Calculations on the (10-10) surface of wurtzite GaN (space group P63mc) (5.5 Å film) with PBE yield an electron affinity of 3.74 eV. Experiment gives the (10-10) surface of GaN (P63mc) an electron affinity of 4.06 eV ((10-10) face, scanning tunnelling spectroscopy in vacuum).